According to HSE06@PBE, a (11-20)-oriented surface of Ga2CS (R3m, #160) (8.8 Å thick film) has a calculated band gap of 1.5 eV.

According to PBE+D3(BJ), MoSSe (Cm, #8) has a calculated band gap of 0.7 eV. When MoSSe (P3m1) is measured, the optical gap is 1.68 eV (film, 1 layer, photoluminescence).

According to PBE0@PBE, a (110)-oriented surface of Ge2N2O (Cmc21, #36) (9.8 Å thick film) has a calculated band gap of 4.2 eV.

At the HSE06@PBE level, the (110) surface of rock-salt NaCl (Fm-3m) (8.0 Å film) shows a calculated band gap of 5.6 eV. As measured, bulk NaCl (Fm-3m) has a band gap of 8.8 eV (single crystal, approximate, from Wannier-Mott exciton series limit).

At the DFT-PBEsol level, Sn2GeN4 (P21/m, #11) shows a calculated band gap of 0.5 eV.

According to HSE06@PBE, a (110)-oriented film of GaP (roughly 10 Å in thickness, outermost P sites occupied by As) has a calculated band gap of 1.4 eV.

According to DFT (LDA), a 2D slab of ordered InOCl0.5Br0.5 (Pmm2, #25) (1 layer thick) has a calculated band gap of 2.4 eV.

According to DFT-PBE, ordered Hf0.5Zr0.5S2 (I-4m2, #119) has a calculated band gap of 0.5 eV.